1. rocksalt cesium fluoride in Fm-3m, cubic, r²SCAN-relaxed geometry: PBE0 calculated band gap Eg 8.01 eV; vs expt.: band gap 10.0 eV
2. half-Heusler HfPtSn: PBE+D3 formation energy -0.94 eV atom⁻¹
3. cubic Laves phase GdFe2: rev-vdW-DF2 formation energy -0.09 eV atom⁻¹; vs expt.: formation enthalpy -34.79 kJ/mol (298 K, solution calorimetry in molten Al)
4. monoclinic BaCuB2O5 in C2, monoclinic: r2SCAN+D3 formation energy -2.41 eV atom⁻¹